Crystal & Symmetry & Case & Method & Remark & Result & experimental value \\
\hline
ordered GeSe$_{0.75}$S$_{0.25}$ & Cmc2$_{1}$ & - & rev-vdW-DF2 & - & volumetric mass density 5.076 g/cc; nearest-neighbor distance averaged over all atoms 2.525 angstrom; a-axis length 7.673 angstrom; unit-cell parameter b 8.775 angstrom; length of lattice vector c 10.87 angstrom & - \\
Ba3ZrPb2O9 & P4/mmm & - & revPBE & doubtful & N(E) within ~0.4 eV of E$_{F}$ 0.046 states/eV per atom & - \\
GeS$_{2}$ & Pa$\bar{3}$ & - & PBE+D3(BJ) & - & N(E) within ~0.4 eV of E$_{F}$ 0.399 states/eV per atom; total energy with respect to the P42/nmc structure 304.0 meV/atom & - \\
O$_{2}$SnZn & Pm & at 4 GPa & HSE06 & doubtful: the step to a band edge, which was taken from another method's bands, may not hold here & computed smallest valence-to-conduction band gap at the same k-point 0.885 eV & - \\
ordered Ga$_{0.5}$Al$_{0.5}$Bi & P$\bar{4}$m2 & +4.5% shear strain between [100] and [001] & PBEsol & - & lowest optical-branch frequency at the BZ center (negative for an imaginary mode) 33.23 cm-1 & - \\
InScN2 & P3m1 & - & r2SCAN+rVV10 & - & hole effective mass (harmonic mean over directions) 0.424 m₀ & - \\
TeMoO6 & P4/mbm & at 5 GPa & HSE06@PBE & - & computed VBM–CBM gap 2.25 eV & - \\
ordered TlGaS$_{0.75}$Se$_{1.25}$ & P3m1 & - & r2SCAN+D3(BJ) & doubtful: it includes the strain energy of another functional's geometry & ΔH$_{f}$ -0.43 eV/atom & - \\
GaMg$_{6}$Sn & P4/mmm & - & SevenNet-0 (machine-learned potential) & - & ΔH$_{f}$ -0.10 eV/atom & - \\
LaYPt4Ga4 & P4mm & +2% biaxial strain in the (001) plane, other dimensions held & PBEsol & - & nearest-neighbor distance averaged over all atoms 2.658 angstrom; shortest Ga–X distance (X in the first shell) 2.445 angstrom; longest center-to-vertex distance in the Ga coordination polyhedron 2.582 angstrom & - \\
BiLaOS$_{2}$ & P4/nmm & +1.5% uniaxial strain along [110], other dimensions held & PBE+D3(BJ) & without LO-TO splitting & highest phonon wavenumber at q = 0 (without LO–TO splitting) 485 cm-1 & - \\
ordered Cd$_{0.4}$Zn$_{0.6}$Se$_{0.8}$Te$_{0.2}$ & Imm2 & +3% biaxial strain in the (001) plane & LDA & doubtful: the gap is so narrow that the bands may be inverted & conduction-band effective mass 0.04 m₀ & - \\
PbSSeSn & Pm & - & GLLB-SC & - & conduction-band effective mass 0.21 m₀ & - \\
Cd$_{3}$O$_{6}$Te & P2$_{1}$/c & -1% biaxial strain in the (001) plane & PBEsol & - & longest center-to-vertex distance in the O coordination polyhedron 1.966 angstrom; lattice strain perpendicular to the (001) planes 1.415 % & - \\
Br$_{7}$Ga$_{4}$ & R$\bar{3}$m & - & r²SCAN & - & volume 32.0 Å3/atom & - \\
HfO$_{6}$Pb$_{2}$Sn & P4/mmm & - & PBE & - & volume 14.2 Å3/atom & - \\
Mg$_{2}$P$_{4}$SiZr & I$\bar{4}$ & at 10 GPa & WC & - & N(E) within ~0.2 eV of E$_{F}$ 0.460 states/eV per atom & - \\
cubic CV & - & - & WC & - & N(E) within ~0.2 eV of E$_{F}$ 0.554 states/eV per atom; avg. Fermi velocity v$_{F}$ 4.721 10⁵ m/s & - \\
In3B5As8 & Pm & - & PBEsol & - & volumetric mass density 5.911 g/cc; nearest-neighbor distance averaged over all atoms 2.124 angstrom; a-axis length 6.311 angstrom; unit-cell parameter b 3.329 angstrom; length of lattice vector c 13.45 angstrom; ∠(a, c) of the conventional cell 97.09 degrees & - \\
Cs2BaPbCl6 & P4/mmm & at 4 GPa & PBE & - & conduction-band effective mass 0.33 m₀ & - \\
ordered Cd$_{0.5}$Zn$_{0.5}$O & P3m1 & - & SevenNet-0 (machine-learned potential) & - & volume 14.6 Å3/atom & - \\
MnPS$_{3}$ & C2/m & +1% biaxial strain in the (001) plane & LDA & - & highest spin magnetic moment among all atomic sites 3.874 μB; strain energy E$_{s}$ 1.353 meV/atom; average in-plane stress (tensile positive) 1.436 GPa & unstrained MnPS3 (C2/m): ordered moment 4.43 μB (for Mn, by neutron diffraction) \\
SnSi3 & R3m & - & SevenNet-0 (machine-learned potential) & - & bulk elastic modulus 62 GPa & - \\
tetradymite-type Sb2SeTe2 & R-3m & +1.6% biaxial strain in the (0001) plane, other dimensions held & HSE06 & - & computed VBM–CBM gap 0.00 eV & unstrained Sb2SeTe2 (R-3m): band gap 0.34 eV (296 K, optical transmission) \\